Within PBEsol+U, trigonal SrRhO6I in P312 is found to have a hole eff. mass (directional harmonic avg.) of 2.700 m₀.
monoclinic Au2AgCuIn2 in C2 was studied in hybrid DFT (HSE06), where its E_f equals -0.11 eV per atom.
CaLaTeSe in R3m was studied in DFT (r2SCAN), where its mass per unit volume equals 5.314 g cm⁻³, its average nearest-neighbor distance equals 3.051 Å, its cell parameter a equals 4.365 Å, its cell length c equals 21.90 Å and its average La-site bond length (6 nearest neighbors) equals 3.161 Å.
orthorhombic Al5NAs4 in Imm2 was studied in hybrid DFT (HSE06), where its E_f equals -0.62 eV per atom.
AgAlS2 in P-4m2 (at 0.5 GPa) was studied in DFT (r2SCAN), where its V/N equals 21.0 Å³/atom. Experiment gives AgAlS2 (P3m1) at ambient pressure a volume of 18.14 Å³/atom (diffraction).
Within DFT (LDA), rhombohedral Y5AlSb6 in R3 is found to have an average DOS within approximately ±0.4 eV of the Fermi level of 0.225 states/eV per atom.
tetragonal Lu3LiAl2 in P4/mmm was studied in hybrid DFT (HSE06), where its V/N equals 22.6 Å³/atom.
Within PET-OMat-S (machine-learned potential), Hg4S3Se in Pmn21 is found to have an E_f of -0.14 eV per atom.
Within PET-OMat-S (machine-learned potential), rhombohedral GaAlN2 in R3m is found to have a direction-averaged lattice contribution to the thermal conductivity at 300 K of 130.1 W/m-K, a κ_ph(300 K) perpendicular to the c axis of 145.1 W/m-K, a c-axis κ_lat at 300 K of 100.2 W/m-K and an average lattice thermal conductivity of the isotopically pure crystal at 300 K of 139.5 W/m-K.
Within r2SCAN+D3(BJ)-ATM, hexagonal Fr3OBr in P63/mmc (remark: doubtful: it includes the strain energy of another functional's geometry) is found to have an E_f of -1.54 eV per atom.
Heusler-type Mn3Si was studied in HISS, where its calculated band gap equals 0.00 eV. Measurements on it find a band gap of 0 eV (a metal, no gap).
Within DFT-PBEsol, Ta2Mn3Si in R-3m (remark: without LO-TO splitting) is found to have a highest phonon wavenumber at q = 0 (without LO–TO splitting) of 504 cm⁻¹.
Within HLE17, rhombohedral SrZrN2 in R-3m (+2.4% biaxial strain in the (0001) plane) is found to have a calculated band gap of 0.87 eV.
Within hybrid DFT (HSE06), rhombohedral Na4CaSb2 in R-3m is found to have a calculated band gap of 1.32 eV.
tetragonal Hf5Zn in P4/mmm was studied in vdW-DF3-opt1, where its average DOS within approximately ±0.4 eV of the Fermi level equals 1.097 states/eV per atom.
monoclinic Pt2InF8 in C2/m (+3% biaxial strain in the (010) plane, other dimensions held) was studied in HISS, where its calculated band gap equals 0.00 eV.
Within r2SCAN-L, NaIBr6 in R-3 (remark: doubtful) is found to have a hole eff. mass (directional harmonic avg.) of 3.158 m₀.
tetragonal ZrIrPtZn in I-4m2 was studied in PET-OMat-S (machine-learned potential), where its shear modulus (VRH average) equals 65.67 GPa, its isotropic Young's modulus in the Voigt–Reuss–Hill (VRH) scheme equals 176.2 GPa, its C11 equals 223.7 GPa, its C12 equals 160.6 GPa, its C13 equals 159.9 GPa and its C33 equals 262.2 GPa.
Within PET-MAD-S 1.6 (machine-learned potential), hexagonal HfPd2Zn in P63/mmc is found to have an E_f of -0.68 eV per atom.
orthorhombic MgSn3O4 in Cmcm (on the lattice of MgZn3O4) was studied in rev-vdW-DF2, where its average DOS within approximately ±0.4 eV of the Fermi level equals 0.213 states/eV per atom.
rhombohedral Sc4Al3N7 in R3m was studied in DFT (r2SCAN), where its mass per unit volume equals 4.239 g cm⁻³, its average nearest-neighbor distance equals 2.141 Å, its cell parameter a equals 3.054 Å, its cell length c equals 52.21 Å and its average Al-site bond length (6 nearest neighbors) equals 2.098 Å.
Within PET-OMat-S (machine-learned potential), rhombohedral HfZrAsP in R3m (remark: without LO-TO splitting) is found to have a highest phonon wavenumber at q = 0 (without LO–TO splitting) of 372 cm⁻¹.
Within MACE-MPA-0 (machine-learned potential), cubic LiYAuGa in F-43m is found to have an E_f of -0.59 eV per atom.
BaScCu2Si2 in P-3m1 was studied in DFT-PBEsol, where its lowest zone-center optical phonon frequency (negative if imaginary) equals 76.97 cm⁻¹, its phonon-limited in-plane resistivity ρ_ab at 300 K equals 24.87 micro-ohm cm, its phonon-limited electrical resistivity ρ_c at 300 K equals 62.91 micro-ohm cm, its e-ph coupling constant equals 0.331 and its electron mean free path (EMFP) at 300 K equals 8.932 nm.